Computed values

According to r2SCAN, Cd replacing In (Cd_In) in niobium indium carbide MAX phase (12.5% Cd-doped) has an electronic density of states near the Fermi level (within about 0.4 eV) of 0.418 states/eV per atom.
According to PBE, Ag substituting for Ti in TiTa2NbC4 [R3m] (1 in 4) has an electronic density of states near the Fermi level (within about 0.4 eV) of 0.366 states/eV per atom.
According to r2SCAN, manganese aluminium boride MAB phase [#65] has an electronic density of states near the Fermi level (within about 0.4 eV) of 0.385 states/eV per atom, a spin polarisation of the electronic states near the Fermi level of 38.63 % and a largest atomic spin magnetic moment of 0.520 μB. In the lab, it shows an ordered moment of 0.71 μB (for Mn, 1.6 K, neutron powder diffraction).
At the r2SCAN+SOC level, 211 MAX phase Nb₂CAl shows an electronic density of states near the Fermi level (within about 0.4 eV) of 0.338 states/eV per atom.
According to r2SCAN, ordered Zr₀.₂₅Ti₀.₇₅Re₂ [#156] has an electronic density of states near the Fermi level (within about 0.4 eV) of 0.990 states/eV per atom and an enthalpy of mixing ΔH_mix from the P63/mmc end members ZrRe₂ and TiRe₂ of 4.172 meV per atom.
According to revPBE, TaSiC2 [P63mc] has an electronic density of states near the Fermi level (within about 0.4 eV) of 0.341 states/eV per atom.
At the r2SCAN level, HfZrTi₂Si₈ [#8] shows an electronic density of states near the Fermi level (within about 0.4 eV) of 0.250 states/eV per atom.
At the PBE level, Bi₂TiAlO₆ [#107] shows an electronic density of states near the Fermi level (within about 0.4 eV) of 0.244 states/eV per atom, a spin polarisation of the electronic states near the Fermi level of 36.07 % and a largest atomic spin magnetic moment of 0.385 μB.